{"compound": "Ti2CN", "space_group": "#166", "method": "PBE", "volume [Å³ per atom]": 9.9}
{"compound": "rock-salt hafnium carbide", "method": "LDA", "volume [Å³ per atom]": 12.0}
{"compound": "GeZrBi2Br2", "system": "sheet, on the lattice of HfZrBi2Br2", "method": "vdW-DF-cx", "remark": "doubtful", "density of states within about 0.2 eV of the Fermi level [states/eV per atom]": 0.547}
{"compound": "Ti6C5N", "space_group": "P-3m1", "method": "r²SCAN", "formation energy [eV per atom]": -1.22}
{"compound": "Sr3CaNb2O9", "space_group": "#164", "method": "PBE", "density [g/cm³]": 4.804, "mean distance to the nearest neighbour [Å]": 2.134, "lattice constant a [Å]": 5.814, "lattice constant c [Å]": 7.472, "mean distance from the Ca site to its 6 nearest neighbours [Å]": 2.259}
{"compound": "hexagonal gallium phosphide", "system": "under biaxial strain of +3% in the (0001) plane, other dimensions fixed", "method": "GW (G₀W₀@PBE)", "computed band gap [eV]": 1.40, "observed": "GaP (P63mc): band gap = 2.19 eV (nanostructure, film, 10 K, photoluminescence excitation)"}
{"compound": "WSnSe4", "space_group": "P3m1", "method": "rev-vdW-DF2", "volume [Å³ per atom]": 23.6}
{"compound": "SnGe2Si3N8", "space_group": "Pm", "system": "+2.4% biaxial strain in the (010) plane", "method": "r²SCAN", "energy relative to the unstrained cell [meV/atom]": 17.47, "mean in-plane stress, positive in tension [GPa]": 9.645}